monoclinic GeN₂OSi (space group Cc), Cc ordered phase, 43% dissimilar pairs; PBE+D3 (remark: doubtful: it includes the strain energy of another functional's geometry); relative energy vs. P21 ordering 10.54 meV/atom
MoTaAs3 (space group C2/m), +1% uniaxial strain along [100], other dimensions held; PW91; density of states N(E) averaged over approximately E_F ± 0.2 eV 0.444 states/eV per atom
ZrFeSi2 (space group Immm); DFT (PBE); enthalpy of formation -0.7 eV atom⁻¹
Zr4V4W3Re (space group C2/m); DFT (PBE); atomic volume 17 Å³ per atom
trigonal Ge₂S₅SbV (space group P3m1); rev-vdW-DF2; net magnetic moment μ 0.2 μB/atom
tetragonal Ca₃Ge₈La (space group P4̄m2); DFT (r2SCAN); unit-cell edge length a 4.531 angstrom; unit-cell edge length c 13.85 angstrom; density ρ 4.907 g/cm^3; average distance from each atom to its closest neighbor 2.672 angstrom; smallest first-neighbour distance of calcium 3.170 angstrom; maximum first-shell Ca–neighbour separation r_max 3.425 angstrom
In2Ga2Se3Te (space group P3m1), -2.4% biaxial strain in the (0001) plane; PBE+D3(BJ); theoretical minimum vertical band gap 0.696 eV
tetragonal Fe₂Mn (space group I4/mmm), under uniaxial strain of -4.5% in the [110] direction, other dimensions fixed; DFT (PBEsol) (remark: doubtful); density of states N(E) averaged over approximately E_F ± 0.2 eV 1.252 states/eV per atom; avg. Fermi velocity v_F 3.231 10⁵ m/s; DOS spin polarization near E_F -12.23 %; maximum spin magnetic moment on a single atom 1.240 μB; energy difference ΔE with respect to the unstrained lattice 24.99 meV/atom; σ (uniaxial, tension positive) -17.29 GPa
tetragonal BCa₃N₃ (space group P4/mmm); DFT (PBEsol) (remark: doubtful); harmonic mean of the directional hole effective masses 0.621 m_0
orthorhombic NbO₈Ta₂Ti (space group Pmmm); DFT (PBE); density ρ 7.410 g/cm^3; average distance from each atom to its closest neighbor 2.016 angstrom; unit-cell edge length a 2.967 angstrom; lattice parameter b 6.857 angstrom; unit-cell edge length c 6.945 angstrom; average of the 6 shortest interatomic distances from the Ta site 2.030 angstrom
tetragonal In₂NP (space group P4̄m2); RPBE; enthalpy of formation 0.1 eV atom⁻¹
tetragonal TaSi₂ (tantalum disilicide) (space group I4/mmm); PET-OMAD-S (machine-learned potential); atomic volume 14 Å³ per atom [observed: TaSi2 (P6422): volume = 14.47 Å³/atom (diffraction)]
trigonal Al₃BGa₂P₆ (space group P3m1); DFT (PBE); harmonic mean of the directional hole effective masses 0.326 m_0
monoclinic NbO₁₀Ta₂V (space group Pm), 3 GPa; DFT (PBE); atomic volume 14 Å³ per atom
In3GaN4 (space group P3m1); DFT (PBEsol); atomic volume 14 Å³ per atom
rhombohedral AlLa₂O₆Sc (space group R3̄), biaxially strained by +1% in the (0001) plane; PET-OMat-S (machine-learned potential); energy difference ΔE with respect to the unstrained lattice 2.689 meV/atom; direction-averaged in-plane stress σ_ip (positive for tension) 3.440 GPa
Co2Ni2SiGe3 (space group Pm); DFT (r2SCAN); density of states N(E) averaged over approximately E_F ± 0.2 eV 0.278 states/eV per atom
trigonal ordered In₀.₇₅Ga₀.₂₅Se₀.₇₅S₀.₂₅ (space group P3m1), 4 GPa; PBE+D3(BJ) (remark: without LO-TO splitting); highest phonon wavenumber at q = 0 (without LO–TO splitting) 294 1/cm
10H-ZnS (space group P63mc), -1.5% biaxial strain in the (10-10) plane; Stillinger-Weber (force field); energy difference ΔE with respect to the unstrained lattice 3.044 meV/atom; direction-averaged in-plane stress σ_ip (positive for tension) -1.775 GPa
ZrAg (space group Pm-3m); DFT (r2SCAN); density of states N(E) averaged over approximately E_F ± 0.2 eV 1.552 states/eV per atom; avg. Fermi velocity v_F 2.795 10⁵ m/s; energy relative to the P4/nmm phase 186.1 meV/atom
orthorhombic ordered W₀.₅Mo₀.₅O₃ (space group Imma), under uniaxial strain of +1.5% in the [010] direction; PBE0@PBE; theoretical E_gap 2.4 eV
monoclinic Ag₃Au₂Na₃Se₄ (space group Cm); RPBE (remark: doubtful); harmonic mean of the directional hole effective masses 0.427 m_0
monoclinic ordered CuIn₀.₅Al₀.₅O₂ (space group C2/m); DFT (PBEsol) (remark: doubtful); harmonic mean of the directional hole effective masses 3.041 m_0
monoclinic ordered Mg₀.₈Zn₀.₂Se (space group C2/m); DFT (PBEsol); atomic volume 20 Å³ per atom
tetragonal BTO; DFT (r2SCAN); density ρ 5.981 g/cm^3; average distance from each atom to its closest neighbor 2.095 angstrom; unit-cell edge length a 3.981 angstrom [observed: density = 6 g/cm³ (300 K), a = 3.992, c = 4.036 Å (tetragonal perovskite, 298 K)]
rhombohedral ordered Sc₀.₈In₀.₂N (space group R3̄m); MACE-MPA-0 (machine-learned potential); atomic volume 12 Å³ per atom
cubic V (vanadium) (space group Im3̄m), 7.5 GPa; PET-MAD-S 1.6 (machine-learned potential); atomic volume 13 Å³ per atom [observed: V (Im-3m) at ambient pressure: volume = 13.85 Å³/atom (diffraction)]
HfTi2N3 (space group Immm); DFT (PBE); maximum first-shell Ti–neighbour separation r_max 2.212 angstrom
PtNi3SiGe3 (space group Pm), -0.8% biaxial strain in the (001) plane; DFT (PBEsol); density of states N(E) averaged over approximately E_F ± 0.2 eV 0.322 states/eV per atom; energy difference ΔE with respect to the unstrained lattice 1.373 meV/atom; direction-averaged in-plane stress σ_ip (positive for tension) -1.965 GPa
tetragonal Br₆CrRb₃ (space group I4/mmm); DFT (PBEsol); net magnetic moment μ 0.3 μB/atom
tetragonal O₉Pb₃SnTi₂ (space group P4/mmm); PBEsol0; theoretical E_gap 3.6 eV
monoclinic ordered GaP₀.₅As₀.₅ (space group Pm), biaxially strained by -1.2% in the (010) plane; DFT (PBE); CBM effective mass 0.06 m_0